DFT results

GGA-PBE gives Ni incorporated on the Fe sublattice in tetragonal FeCu₄Al₅ (P4/mmm) (1/4 substitution) a near-Fermi-level density of states (DOS, window half-width ≈ 0.4 eV) of 0.311 states/eV per atom.
GGA-PBEsol gives the (110) NaCl-type ScBi surface (6.3 Å thick) a near-Fermi-level density of states (DOS, window half-width ≈ 0.2 eV) of 0.652 states/eV per atom.
LDA gives a (010) slab of MgIn₂ (film thickness ca. 9 Å, Miller indices {001} in the underlying tetragonal lattice, Al substitution at the outermost In positions) a calculated E_gap of 0.0 eV.
PBE+D3 gives monoclinic Sb₄S₃Te₃ (Cm) a hole conductivity effective mass (directional harmonic mean) of 0.253 m_0.
r²SCAN gives the (110) orthorhombic AgPAsI surface (Pmm2) (5.5 Å thick) an ionization potential (IP) of 4.9 eV.
r²SCAN gives a neutral B antisite on the P site in zincblende BP (F-43m) (54-site supercell) an average outward displacement of the defect's nearest neighbors of -0.124 angstrom and a max. displacement of host atoms of 0.124 angstrom.
Experiment gives Cs2O (R-3m) an electron affinity of 0.6 eV (approximate). HSE predicts that the (11-20) rhombohedral Cs₂O surface (R-3m) (10.7 Å thick) has a CBM depth below vacuum of 1.4 eV.
GGA-PBE gives orthorhombic WPdSi (Fmm2) a near-Fermi-level density of states (DOS, window half-width ≈ 0.4 eV) of 0.833 states/eV per atom.
GGA-PBEsol gives a neutral Sb antisite on the Pd site (4-fold site) in tetragonal LaPd₂Sb₂ (P4/nmm) (30-atom supercell, referenced to the pure elements) an energy of formation of 2.3 eV.
GGA-PBEsol predicts that a neutral Na antisite on the As site in hexagonal Na₃As (P6₃/mmc) (24-site supercell) (remark: doubtful) has a total spin moment per cell of 0.222 μB and a largest on-site spin moment of 0.006 μB.
In experiments on In2Si2O7 (C2/m), the volume is 11.89 Å³/atom (300 K, diffraction). SevenNet-l3i5 (machine-learned potential) gives In2Si2O7 (C2/m) an atomic volume of 12 Å^3/atom.
optB88-vdW predicts that trigonal Pt₃Se₄Te₂ (P3m1) has a near-Fermi-level density of states (DOS, window half-width ≈ 0.4 eV) of 0.286 states/eV per atom.
PBEsol+D3(BJ) predicts that the (111) antifluorite Li₂Se surface (13.7 Å thick) has a surface formation energy of 0.7 J/m^2.
GGA-PBE gives the (100) surface of Ag2S (Cmcm) (9.3 Å film) an ionization potential (IP) of 5.6 eV.
r2SCAN+rVV10 predicts that the (11-20) surface of GaAlN2 (P3m1) (6.3 Å film) has a calculated E_gap of 2.5 eV.
GGA-PBEsol predicts that a (11-20) slab of ScAlN₂ (film thickness ~8 Å, {110}-oriented with respect to the parent cubic axes, In in place of the outermost Al) has a calculated min. direct gap of 0.446 eV.